DFT results

MgSn5O6 (space group P4mm)
functional: PBE+D3(BJ)
volume: 17.3 Å³/atom

Al₉Co₂Eu (space group P6/mmm), at p = 10 GPa
functional: PBE
net moment: 0.58 μB/atom

Cu6SnGa (space group Pmm2)
functional: PBEsol
volume: 13.0 Å³/atom

ordered Sn₁.₅Ge₀.₅SiN₄ (space group Pm), +1.5% equibiaxial strain in (100)
functional: GLLB-SC
theoretical smallest direct gap: 2.654 eV

B2 YRh (space group Pm-3m)
functional: PBEsol
lattice constant a: 3.382 Å
density: 8.237 g/cm³
mean distance to the nearest neighbour: 2.929 Å
shortest distance from Y to its first shell of neighbours: 2.929 Å
longest distance from Y to its first shell of neighbours: 2.929 Å
expt.: a = 3.407 Å (experimental lattice constant quoted from Seipler et al.)

Bi₃Sb₅ (space group Cm), ordering with Cm symmetry, 58% of pairs unlike
functional: r2SCAN
remark: doubtful: it includes the strain energy of another functional's geometry
energy relative to the R3m order: 5.182 meV/atom

HfZr2SiO8 (space group Amm2)
functional: r2SCAN
theoretical band gap: 4.12 eV

Mg3SnS2Te2 (space group P4/mmm)
functional: PBEsol
energy of formation: -0.81 eV/atom

La2TiVO6 (space group P4/mmm)
functional: CHGNet 0.3.0 (machine-learned potential)
volume: 12.5 Å³/atom

BiCoSbTe₄, free-standing 2D crystal
functional: PBE
spin polarisation near the Fermi level: 73.50 %
largest spin moment on one atom: 0.869 μB

Sr2RuSnO6 (space group P4/mbm)
functional: PBE
net moment: 0.20 μB/atom

Ni₂SrAs₂ (space group I4/mmm), +1% equibiaxial strain in (001)
functional: PET-MAD-S 1.6 (machine-learned potential)
remark: without LO-TO splitting
top optical phonon: 233 cm-1

WSTe (space group Pm)
functional: PET-OMAD-S (machine-learned potential)
remark: doubtful: it includes the strain energy of another functional's geometry
energy of formation: -0.43 eV/atom

Ag3CdNiSe4 (space group P-43m), +0.5% uniaxial strain along [001]
functional: PET-OMat-S (machine-learned potential)
energy relative to the unstrained cell: 0.029 meV/atom
uniaxial stress, positive in tension: 0.056 GPa

HgCdC2O6 (space group R-3)
functional: PBE
hole mass (harmonic mean over directions): 1.732 m_e

Co₂Ir (space group P3̄m1), at p = 20 GPa
functional: PBE
remark: not the ground state
net moment: 1.01 μB/atom

ordered Sb₂Se₁.₅Te₁.₅, free-standing 2D crystal, uniaxial strain εxx = +0.75%, x ∥ shortest lattice vector
functional: LAK
theoretical band gap: 0.81 eV

CuTi (space group R3̄m)
functional: MACE-MPA-0 (machine-learned potential)
remark: without LO-TO splitting
top optical phonon: 241 cm-1

Ni₂CoRu (space group Cc), under uniaxial strain of -1.2% in the [100] direction
functional: r2SCAN
theoretical band gap: 0.00 eV

MnP-type nickel monosilicide (space group Pnma), -1.6% equibiaxial strain in (010)
functional: LDA
density of states within about 0.2 eV of the Fermi level: 0.234 states/eV per atom
mean in-plane stress, positive in tension: -3.202 GPa

ordered Ga₀.₅Al₀.₅N (space group P3m1)
functional: LDA
theoretical band gap: 2.74 eV

ordered Ge₀.₁Si₀.₉ (space group R3m)
functional: SevenNet-0 (machine-learned potential)
elastic constant C44: 42.55 GPa
Poisson's ratio (Hill average): 0.284
Vickers hardness (empirical estimate): 6.906 GPa
longitudinal speed of sound in a polycrystal: 7.624 km/s
transverse speed of sound in a polycrystal: 4.184 km/s
elastic Debye temperature: 505.9 K

cubic perovskite rubidium lead bromide
functional: r2SCAN
mean electron mass: 0.22 m_e

Al2Cu (space group P-3m1), +3% biaxial strain in the (11-20) plane
functional: WC
density of states within about 0.2 eV of the Fermi level: 0.254 states/eV per atom
mean Fermi velocity: 10.31 10⁵ m/s